DFT results

crystal	space group	case	method	remark	result	measured
HfO8SiTiZr	P2, monoclinic	+2% biaxial strain in the (100) plane, other dimensions held	DFT-LDA	-	computed band gap 2.62 eV	-
Cu3Ni3Sn2	Pm, monoclinic	+2% uniaxial strain along [100]	r²SCAN	-	unit-cell edge length a 4.692 angstrom; lattice constant b 4.257 angstrom; lattice parameter c 5.306 angstrom; crystallographic density D_x 9.466 g/cm^3; mean nearest-neighbour (NN) spacing 2.576 angstrom; minimum first-shell distance around Cu 2.533 angstrom	-
Al3Ga5N8	Cm, monoclinic	Cm order with 50% unlike pairs	GLLB-SC	-	computed E_g (direct) 4.264 eV	-
Ag4GaLa2Pb	R-3m, rhombohedral	+1.8% shear strain between [1-100] and [0001]	AM05	-	density of electronic states g(E) within roughly 0.2 eV on either side of the Fermi level 0.271 states/eV per atom	-
HfZr3O8	C222	-	GGA-PBEsol	-	atomic volume 14.1 Å³ per atom	-
gamma-N5P3	Imm2, orthorhombic	-3.6% uniaxial strain along [001]	GGA-PBEsol	-	atomic volume 9.0 Å³ per atom	unstrained N5P3 (Imm2): volume = 9.25 Å³/atom (diffraction)
Pb2YTaF12	C222	-	PET-MAD-S 1.6 (machine-learned potential)	-	frequency of the lowest Γ-point optical mode (negative values denote imaginary frequencies) -25.83 1/cm	-
O5S3W4	-	two-dimensional structure	r²SCAN	doubtful	ionization energy 5.41 eV	-
BrCd4PTe2	Pmm2, orthorhombic	-	GGA-PBE	without LO-TO splitting	maximum zone-center phonon frequency (no LO-TO splitting) 307 1/cm	-
C2Hf2TaV	Cm, monoclinic	-	GGA-PBE	-	crystallographic density D_x 11.71 g/cm^3; mean nearest-neighbour (NN) spacing 2.155 angstrom; unit-cell edge length a 10.90 angstrom; lattice constant b 3.200 angstrom; lattice parameter c 5.384 angstrom; ∠(a, c) of the conventional cell 112.3 degrees	-
BiI2	I4/mmm, tetragonal	-	PBE+D3(BJ)	-	ρλ perpendicular to the c-axis 15.82 10⁻¹⁶ Ω m²; ρλ along the c-axis 50.23 10⁻¹⁶ Ω m²	-
Al4Co2PtRu	Cmmm, orthorhombic	-1.5% biaxial strain in the (001) plane	GGA-PBEsol	-	atomic volume 12.3 Å³ per atom	-
AlGaNP	Pmm2, orthorhombic	-	PBE+D3(BJ)	doubtful	density of electronic states g(E) within roughly 0.2 eV on either side of the Fermi level 0.039 states/eV per atom	-
Mo3ReS8	Imm2, orthorhombic	+2% biaxial strain in the (001) plane, other dimensions held	DFT-LDA	-	density of electronic states g(E) within roughly 0.4 eV on either side of the Fermi level 0.248 states/eV per atom; strain-induced change in total energy 6.133 meV atom⁻¹; average of the two in-plane principal stresses (tension taken as positive) 2.628 GPa	-
ZrTiN2	R-3m	-	r²SCAN	-	density of electronic states g(E) within roughly 0.2 eV on either side of the Fermi level 0.392 states/eV per atom; average electron speed at the Fermi level 6.826 10⁵ m/s; ΔE (vs. P-6m2 phase) -93.53 meV atom⁻¹	-
Li5Cl4Br	I4/mmm	at 12 GPa	GGA-PBEsol	-	hole conductivity effective mass (directional harmonic mean) 0.747 mₑ	-
Al2Ga3InN6	P-4m2, tetragonal	-	MACE-MPA-0 (machine-learned potential)	-	bulk elastic modulus 161 GPa	-
LaNb2O8Y	C2, monoclinic	-	DFT-LDA	doubtful: it includes the strain energy of another functional's geometry	formation energy per atom -3.50 eV per atom	-
W2S3Se	P3m1	-	GFN1-xTB (tight binding)	doubtful: it relaxed to a cell whose proportions differ from the given one's by over 8%	atomic volume 17.4 Å³ per atom	-
HfPtS2Se2	P2/m	-	rev-vdW-DF2	-	bulk elastic modulus 39 GPa	-
AlF3	Pm-3m	-	vdW-DF-cx	doubtful	hole conductivity effective mass (directional harmonic mean) 2.734 mₑ	-
MnW	Cmmm, orthorhombic	-	GGA-PBE	-	magnetization M 0.66 μB per atom	-
KLaZr2O6	P4/mmm	-	GGA-PBE	-	bulk elastic modulus 155 GPa	-
MnZnTe2	R-3m	-	GGA-PBEsol	-	crystallographic density D_x 7.048 g/cm^3; mean nearest-neighbour (NN) spacing 2.782 angstrom; unit-cell edge length a 3.891 angstrom; average nearest-neighbor distance at the 6-coordinate Mn site 2.754 angstrom	-
CGe2O2	I-4m2, tetragonal	+1% biaxial strain in the (001) plane	PBE+D3	without LO-TO splitting	maximum zone-center phonon frequency (no LO-TO splitting) 750 1/cm	-
NbO4Y	Cmmm, orthorhombic	-	MACE-MPA-0 (machine-learned potential)	-	atomic volume 13.8 Å³ per atom	NbO4Y (C2/c): volume = 12.36 Å³/atom (diffraction)
rhombohedral Bi2Se3	R-3m	-	MACE-MPA-0+D3(BJ) (machine-learned potential)	-	atomic volume 28.3 Å³ per atom	volume = 28.38 Å³/atom (diffraction)
rock-salt HgTe	Fm-3m	at 0.5 GPa	MS2	-	atomic volume 26.6 Å³ per atom	HgTe (F-43m) at ambient pressure: volume = 33.70 Å³/atom (diffraction)
Ni3Pd2Pt3Si4	Pm, monoclinic	+1.5% uniaxial strain along [001]	MACE-MPA-0 (machine-learned potential)	-	strain-induced change in total energy 1.374 meV atom⁻¹; uniaxial stress (tension positive) 2.178 GPa	-
cubic BaO3Sn	Pm-3m, cubic	-	GLLB-SC	doubtful	hole conductivity effective mass (directional harmonic mean) 1.297 mₑ	-
Li12MoN8W	P-4m2, tetragonal	-	PET-OMat-S (machine-learned potential)	-	C44 68.69 GPa; Voigt-Reuss-Hill Poisson ratio ν_VRH 0.158; longitudinal wave velocity of the polycrystalline aggregate 7.046 km s⁻¹; S-wave velocity of the polycrystalline material 4.490 km s⁻¹; Debye temperature from elastic constants 683.0 K	-
SiSn	Fm-3m	-	r²SCAN	-	formation energy per atom 0.44 eV per atom	-